[rev-vdW-DF2] PbCuO2 (P4/nmm), under biaxial strain of -0.8% in the (001) plane: ε_⊥ (normal to the (001) plane) = 0.853 %
[MACE-MPA-0 (machine-learned potential)] Hf4CN3 (Pm-3m): bulk elastic modulus = 303 GPa
[r²SCAN] BaAg5 (P6/mmm): average volume per atom = 23 Å^3/atom [experiment: volume = 22.42 Å³/atom (diffraction)]
[PBEsol] half-Heusler NbCoSb (F-43m), under biaxial strain of +2.4% in the (001) plane: ⟨v_F⟩ = 1.990 10⁵ m/s, elastic strain energy = 17.96 meV atom⁻¹, mean biaxial stress (tension positive) = 6.845 GPa
[PBEsol] Li2CuTlAs2 (R3m), 10 GPa: a = 4.079 Å, c lattice constant = 20.49 Å, crystal density = 7.285 g/cc, mean NN distance = 2.427 Å
[PBEsol] Mg2Sb2O7 (C2/m): harmonic average of the effective mass of holes over crystal directions = 4.091 m_e
[PBEsol] La2AlNiO6 (P4/mmm), under biaxial strain of +0.5% in the (001) plane: elastic strain energy = 0.611 meV atom⁻¹, mean biaxial stress (tension positive) = 2.095 GPa
[PBE] NaPb (P4/mmm): crystal density = 6.579 g/cc, mean NN distance = 3.435 Å, a = 3.483 Å, c lattice constant = 4.789 Å, average of the 12 shortest interatomic distances from the Pb site = 3.451 Å
[PW91] CdZn5S3Se3 (Cm), under biaxial strain of +3% in the (100) plane: conduction-band effective mass = 0.13 m_e
[PBE] Al3Sb2As (I-4m2): lowest zone-center optical phonon frequency (negative if imaginary) = 62.28 1/cm
[PBEsol] YAl3InN5 (Imm2): average volume per atom = 10 Å^3/atom
[PBE+D3(BJ)] MoReS2Se2 (Cm), -0.8% [010] uniaxial strain: a = 25.52 Å, b lattice parameter = 3.146 Å, c lattice constant = 5.551 Å, crystal density = 7.684 g/cc, mean NN distance = 2.425 Å, minimum first-shell coordination distance d_min of Mo = 2.391 Å